crystal & symmetry & system & observed & method & computed band gap [eV] \\
\hline
Ag2RhMg3 & P4/mmm, no. 123 & - & - & r2SCAN+SOC & 0.00 \\
C54 TiSi2 & Fddd, no. 70 & +2.4% uniaxial strain along [001], other dimensions held & unstrained TiSi2 (face-centred orthorhombic, Fddd): band gap 0 eV (a metal, no gap) & hybrid DFT (HSE06) & 0.00 \\
Sc6CuAuIn4 & I4/mmm & -3% biaxial strain in the (001) plane & - & r2SCAN+D3(BJ)-ATM & 0.00 \\
AlZn2Mo & P4/mmm, no. 123 & +1.5% shear strain between [100] and [001] & - & r2SCAN+rVV10 & 0.00 \\
Zn3Cu2Pt & P4/mmm, no. 123 & - & - & hybrid DFT (HSE06) & 0.00 \\
BeHg3SeTe3 & Pmm2, no. 25 & - & - & evGW0@r2SCAN & 0.53 \\
Ru2W3Ta & Cmmm, no. 65 & - & - & DFT (PBEsol) & 0.00 \\
Nb2SrO6 & P-31m, no. 162 & - & Nb2SrO6 (P21/c): band gap 4.18 eV (powder, UV-vis diffuse reflectance absorption edge) & DFT (PBEsol) & 3.77 \\